Q: What does DFT (PBE) give for MgGeP2 (I-42d)?
A: The volume is 22.6 Å³/atom.

Q: What does PET-OMat-S (machine-learned potential) give for Al3As2Sb (#44)?
A: The volume is 25.6 Å³/atom.

Q: What does DFT (PBE) give for Cd3FeO4 (Fmmm) (remark: not the ground state)?
A: The volume is 15.1 Å³/atom.

Q: What does r2SCAN+D3(BJ) give for tungsten hafnium molybdenum selenide (W2HfMoSe8) (#1)?
A: The volume is 21.2 Å³/atom.

Q: What does DFT (PBE) give for AsNiSe (#198)?
A: The volume is 16.9 Å³/atom.
In experiments on AsNiSe (P213), the volume is 16.66 Å³/atom (diffraction).

Task: estimate the DFT (PBE) result for hafnium niobium carbide (HfNbC2) (#123).
Answer: volume 11.9 Å³/atom

Q: What does DFT (PBE) give for NbMoIr2Si2 (Pmc21) (remark: doubtful)?
A: The volume is 14.8 Å³/atom.

Q: What does RPBE give for fcc zinc metal (remark: doubtful: the pseudopotential, basis or grid may have caused an error)?
A: The volume is 15.2 Å³/atom.
Measurements on Zn (P63/mmc) find a volume of 15.21 Å³/atom (diffraction).

Task: estimate the SevenNet-0 (machine-learned potential) result for lanthanum iron silicide (LaFe2Si2) (#139).
Answer: volume 16.3 Å³/atom

Q: What does DFT (PBE) give for Co2PSbZr2 (#160)?
A: The volume is 17.2 Å³/atom.

Task: estimate the PET-OMat-S (machine-learned potential) result for indium gallium aluminum arsenide (In2GaAlAs4) (#25).
Answer: volume 26.5 Å³/atom

Task: estimate the SevenNet-0 (machine-learned potential) result for AsNbPTa (#44).
Answer: volume 17.0 Å³/atom

Q: What does MACE-MPA-0 (machine-learned potential) give for zirconium scandium nitride (ZrSc7N8) (#225)?
A: The volume is 11.6 Å³/atom.

Task: estimate the DFT (PBE) result for iron monoxide (#225).
Answer: volume 10.0 Å³/atom
In experiments on FeO (Fm-3m), the volume is 10.12 Å³/atom (298 K, diffraction).

Q: What does PET-MAD-S 1.6 (machine-learned potential) give for zinc-blende ZnS?
A: The volume is 19.6 Å³/atom.
In experiments on it, the volume is 20.51 Å³/atom (diffraction).

Q: What does DFT (PBE) give for S5Sn4Te3 (#160)?
A: The volume is 28.5 Å³/atom.

Task: estimate the PBE+D3(BJ) result for tantalum molybdenum sulfide (Ta3MoS8) (#8).
Answer: volume 18.3 Å³/atom

Q: What does PBE+D3(BJ) give for zirconium tin sulfide (ZrSnS4) (#10)?
A: The volume is 22.3 Å³/atom.

Q: What does DFT (PBEsol) give for ilmenite-type LiNbO3 (R-3)?
A: The volume is 11.0 Å³/atom.
When it is measured, the volume is 11.26 Å³/atom (diffraction).

Q: What does DFT (PBEsol) give for YSc intermetallic (#187)?
A: The volume is 27.3 Å³/atom.

Task: estimate the DFT (PBEsol) result for WMoIrCo5 (Amm2).
Answer: volume 11.7 Å³/atom

Q: What does PET-OMAD-S (machine-learned potential) give for TiGeSi (Fdd2)?
A: The volume is 14.6 Å³/atom.

Q: What does DFT (PBEsol) give for palladium platinum sulfide (PdPt3S4) (#69)?
A: The volume is 18.3 Å³/atom.

Task: estimate the PET-OMAD-S (machine-learned potential) result for cesium thallium tin chloride (CsTlSnCl6) (#216).
Answer: volume 28.7 Å³/atom

Q: What does DFT (PBEsol) give for GeO4Si (#113)?
A: The volume is 8.6 Å³/atom.

Task: estimate the PBE+D3 result for zinc-blende cadmium(II) selenide.
Answer: volume 28.4 Å³/atom
Measurements on CdSe (P63mc) find a volume of 28.05 Å³/atom (diffraction).

Q: What does DFT (PBEsol) give for Ge2O8TaY (#82)?
A: The volume is 10.5 Å³/atom.

Task: estimate the DFT (r2SCAN) result for Ge3N4O2Si (#1).
Answer: volume 13.3 Å³/atom

Q: What does MACE-MPA-0 (machine-learned potential) give for HfZr2NbN4 (P-6m2)?
A: The volume is 11.6 Å³/atom.

Task: estimate the DFT (r2SCAN) result for tin silicide (SnSi3) (#42).
Answer: volume 24.7 Å³/atom

Task: estimate the rev-vdW-DF2 result for GeSb2SeTe3 (#160).
Answer: volume 29.7 Å³/atom

Q: What does DFT (LDA) give for CIn2NSc6 (#225)?
A: The volume is 17.2 Å³/atom.